Q: What does the free ion's multiplets give for EuSe₂ (Fddd)?
A: The effective paramagnetic moment μ_eff of the isolated f-electron ion at 300 K is 7.9 μB.

Q: What does r2SCAN give for MgPd₂Sb (Fm3̄m)?
A: The heat of formation is -0.59 eV per atom.

Q: What does r2SCAN give for Cr₃FeB₂ (F222)?
A: The maximum magnetic moment on an individual atom is 2.28 μB, the magnetisation μ0M is 0.48 T, the spin polarization ratio at the Fermi energy (absolute value) is 23 % and the FM stabilisation energy against the most favourable competing order is -1 meV per magnetic atom.

Task: estimate the r²SCAN+D4 result for PCl3 (P63).
Answer: heat of formation -0.85 eV per atom

Task: estimate the r²SCAN+U result for K₂NiO₃ (Cmcm).
Answer: net magnetization 0.00 μB per atom

Task: estimate the r²SCAN+U result for BiFe(BO₃)₂ (R3̄).
Answer: maximum magnetic moment on an individual atom 4.07 μB, magnetisation μ0M 0.00 T and FM stabilisation energy against the most favourable competing order -9 meV per magnetic atom

Q: What does PBE give for SiO₂ (Ama2)?
A: The ρ is 2.12 g/cc, the energy relative to competing phases is 2 meV atom⁻¹ and the energy of cohesion is 6.39 eV per atom.
As measured, SiO2 (cristobalite) has a cohesive energy of 1845 kJ/mol, or 6.3739 eV per atom. As measured, SiO2 (hexagonal quartz-like) has a density of 2.65 g/cm³.

Q: What does r2SCAN give for Rb₅TlO₄ (P2₁/m)?
A: The volume is 22.3 Å³ per atom.

Q: What does r2SCAN give for Ca₂PaSi₆ (R3m) (remark: the magnetic order is undecided)?
A: The net magnetization is 0.00 μB per atom.

Q: What does r2SCAN give for LiEu₂Cd (I4/mmm)?
A: The bulk modulus B is 24 GPa.

Task: estimate the r²SCAN, Reuss's bound at 300 K result for ceria (CeO₂) (Fm3̄m).
Answer: bulk modulus (Reuss bound) at 300 K calculated with r²SCAN 182.9 GPa
Measurements on it find a bulk modulus of 204 GPa (fluorite, 300 K).

Task: estimate the PBE result for BaAu₂Ge₂ (I4/mmm).
Answer: ρ 9.57 g/cc, energy relative to competing phases 8 meV atom⁻¹, energy of cohesion 3.60 eV per atom and N(EF) 0.38 per eV per atom

Q: What does r2SCAN give for LiGdO₂ (Pnma)?
A: The ρ is 7.05 g/cc, the energy relative to competing phases is 8 meV atom⁻¹ and the energy of cohesion is 5.88 eV per atom.

Task: estimate the r2SCAN result for Ba3BiCrO3 (P63/m).
Answer: ρ 6.05 g/cc and energy of cohesion 4.86 eV per atom

Q: What does PBE give for ZrP₂ (Pnma)?
A: The net magnetization is 0.00 μB per atom.

Task: estimate the a fit to the RPA's screening (on r²SCAN's bands) result for LBO (LiB₃O₅).
Answer: inverse range of the dielectric screening 1.46 Å⁻¹

Q: What does DD-r²SCANH with spin-orbit coupling give for Cs₂KAs (P6₃/mmc)?
A: The energy by which the lowest direct gap exceeds the band gap with the DD-r2SCANH functional is 0.13 eV.

Q: What does PBE give for Ba₂Cr₄SiAs₃ (P4mm)?
A: The volume is 21.6 Å³ per atom.

Q: What does HSE06 give for Sr₂CuAuAs₂ (Pmma)?
A: The computed minimum direct band gap is 0.18 eV.

Q: What does r²SCAN+rVV10 give for Cu₅O₆ (C2/m)?
A: The ρ is 6.04 g/cc, the energy relative to competing phases is 34 meV atom⁻¹, the energy of cohesion is 4.14 eV per atom and the N(EF) is 0.17 per eV per atom.

Task: estimate the r²SCAN+rVV10 result for KV₂S₄ (P2/m).
Answer: ρ 2.91 g/cc, energy of cohesion 4.54 eV per atom and N(EF) 0.455 per eV per atom

Q: What does r²SCAN+rVV10 give for K3Bi2Br9 (P1)?
A: The volume is 35.1 Å³ per atom.

Q: What does PBE give for CuTaS3 (Pnma)?
A: The ρ is 5.58 g/cc, the energy relative to competing phases is -15 meV atom⁻¹ and the energy of cohesion is 4.95 eV per atom.

Task: estimate the rev-vdW-DF2 result for Na₂ZrS₃ (Immm).
Answer: heat of formation -1.50 eV per atom

Task: estimate the r²SCAN with spin-orbit coupling in second variation result for skutterudite FeSb₃.
Answer: orbital magnetic moment of the most magnetic atom (r2SCAN) 0.065 μB

Q: What does r2SCAN give for KNb2CTe2 (P-3m1)?
A: The volume is 21.2 Å³ per atom.

Q: What does HSE06+D3 give for ordered PdI₀.₅Br₁.₅ (C2)?
A: The net magnetization is 0.00 μB per atom.

Q: What does r²SCAN+U give for CsFe₂AsO₃(AsO₄) (P1)?
A: The net magnetization is 0.00 μB per atom.

Task: estimate the PBE result for K₃SbS₃ (P6₃).
Answer: ρ 2.26 g/cc, energy relative to competing phases 42 meV atom⁻¹ and energy of cohesion 3.03 eV per atom

Task: estimate the r2SCAN result for NaPtIn2 (Cmcm).
Answer: ρ 8.45 g/cc, energy of cohesion 3.40 eV per atom and N(EF) 0.37 per eV per atom

Q: What does r2SCAN give for Sc₃As₂ (R3̄)?
A: The ρ is 4.68 g/cc, the energy relative to competing phases is 70 meV atom⁻¹, the energy of cohesion is 4.82 eV per atom and the N(EF) is 0.61 per eV per atom.

Q: What does r2SCAN give for U2VN3 (Immm) (remark: the magnetic order is undecided)?
A: The maximum magnetic moment on an individual atom is 1.43 μB, the magnetisation μ0M is 0.00 T, the spin polarization ratio at the Fermi energy (absolute value) is 0.0 % and the FM stabilisation energy against the most favourable competing order is -2 meV per magnetic atom.